Q: What does PBEsol give for the BAlP2 (11-20) surface [R3m, no. 160] (3.5 Å thick film)?
A: The E_vac − E_VBM is 5.69 eV.

Task: estimate the optB88-vdW result for a two-dimensional structure of ordered WS0.5Se1.5 [C2/m, no. 12] (number of layers: 1) (remark: doubtful).
Answer: E_vac − E_VBM 5.59 eV

Task: estimate the rev-vdW-DF2 result for a two-dimensional structure of 3R-tungsten disulfide (2 layers thick) (remark: doubtful).
Answer: E_vac − E_VBM 5.53 eV
Measurements on WS2 (R3m) find an ionisation energy of 5.74 eV (film, 1 layer).

Task: estimate the PBEsol result for the (010) surface of Au2O3 [Fdd2] (12.8 Å film).
Answer: E_vac − E_VBM 6.55 eV

Task: estimate the PBEsol result for the (010) face of disilicon dinitride oxide (Si2N2O) [Cmc21, no. 36] (8.3 Å thick film).
Answer: E_vac − E_VBM 6.60 eV

Task: estimate the r2SCAN result for the (11-20) surface of Al3NPAs [P3m1] (3.7 Å film).
Answer: E_vac − E_VBM 5.75 eV

Q: What does PBE give for the (10-10) surface of wurtzite GaN [P63mc] (13.8 Å film)?
A: The E_vac − E_VBM is 5.72 eV.
In the lab, GaN (P63mc) shows an ionisation energy of 7.5 eV (p-type; sum of electron affinity and band gap).

Task: estimate the PBEsol+D3(BJ) result for a two-dimensional structure of tetragonal copper(I) iodide (5 layers thick).
Answer: E_vac − E_VBM 4.62 eV
Experimentally, CuI (F-43m) has an ionisation energy of 6 eV (photoemission threshold).

Q: What does LDA give for the 3C-silicon carbide (110) surface [F-43m, no. 216] (slab thickness 15.5 Å, H-passivated)?
A: The E_vac − E_VBM is 5.18 eV.

Q: What does PBE+D3(BJ) give for a two-dimensional structure of cadmium chloride (CdCl2) [R-3m, no. 166] (3 layers thick)?
A: The E_vac − E_VBM is 7.97 eV.

Task: estimate the LDA result for a sheet of In2SeS [Cm] (3 layers).
Answer: E_vac − E_VBM 5.76 eV

Task: estimate the HSE06 result for a sheet of In2TeSe [R3m] (3 layers) (remark: doubtful).
Answer: E_vac − E_VBM 5.16 eV